First-principles data

At the PBEsol level, NaBiTi2O6 (P4mm) shows a calculated density of 5.769 g/cm³, an avg. NN distance rNN of 1.959 Å, an a-axis lattice constant of 5.403 Å, a unit-cell parameter c of 4.178 Å and a shortest interatomic distance involving Bi of 2.290 Å. Experiment gives Na0.5Bi0.5TiO3 (alloy, rhombohedral perovskite, R3c) a density of 6.01 g/cm³ (ceramic, X-ray density, powder XRD Rietveld).
At the PBE level, orthorhombic AgZr2 (Cmmm) shows a calculated electronic band gap of 0.00 eV.
At the PBE level, hcp Au (+0.5% biaxial strain in the (11-20) plane) shows an a-axis lattice constant of 2.924 Å, a unit-cell parameter c of 4.898 Å, a calculated density of 18.18 g/cm³, an avg. NN distance rNN of 2.889 Å, a shortest Au nearest-neighbour distance of 2.889 Å and a distance from gold to the furthest atom in its first coordination sphere of 2.975 Å. Experimentally, unstrained Au (P63/mmc) has a = 2.9, c = 4.88 Å (diffraction). Experimentally, unstrained Au (fcc, Fm-3m) has a density of 19.32 g/cm³ (273 K).
According to r2SCAN, LuTiSi2O7 (C2/c) has a total magnetic moment per atom of 0.09 Bohr magnetons per atom.
At the PBE+U level, trigonal CuCdCrF6 (P-31c) shows a largest single-site spin moment (m_max) of 3.000 Bohr magnetons.
According to optB88-vdW, fluorite CeO2 (Fm-3m) (at 16 GPa) has an average volume per atom of 12.6 Å³ per atom. Measurements on CeO2 (Fm-3m) at ambient pressure find a volume of 13.20 Å³/atom (diffraction).
At the LDA level, orthorhombic ordered Hf0.5Zr0.5N (Pmmn) (remark: doubtful: it includes the strain energy of another functional's geometry) shows an energy relative to the P-6m2 ordering of -0.945 meV atom⁻¹.
According to PBEsol, cubic IrAl2 (Fm-3m) has an average volume per atom of 16.6 Å³ per atom.